Simulation summary

Ba2 Sb3 Te8 Y1 (space group P21/m, No. 11) | r2SCAN+rVV10 | cell volume per atom: 35.5 Å³/atom
K7Ba5Cu7O12 (space group P-1) | r2SCAN+U | density: 4.34 g/cm3 | E_compound − E_competing phases: 9 meV/atom
V2B (space group P42/mnm) | DFT (r2SCAN) | density: 5.22 g/cm3 | E_compound − E_competing phases: 487 meV/atom | cohesive energy E_c: 5.35 eV atom⁻¹ | DOS at the Fermi level: 0.61 per eV per atom
Ca1 Mn2 Si2 (space group I4/mmm, No. 139) | DFT (r2SCAN) | heat of formation: -0.49 eV atom⁻¹
MgTi3Ta2Mo2C8 (space group R-3m) | DFT (r2SCAN) | modulus of rigidity (G): 188 GPa | Young modulus: 458 GPa
rhombohedral Al4C3 (space group R-3m) | GW (G₀W₀@r2SCAN) | calculated E_gap: 2.40 eV; vs observed: band gap = 2.3 eV (single crystal, optical absorption)
BN (space group P63/mmc), carriers: holes | full matrix elements in PBEsol, on HSE06's bands | full-matrix-element hole mobility: 130 cm²/(V s)
La2SnO5 (space group Pnma), (210) surface | DFT (r2SCAN) | ionization potential (IP): 6.02 eV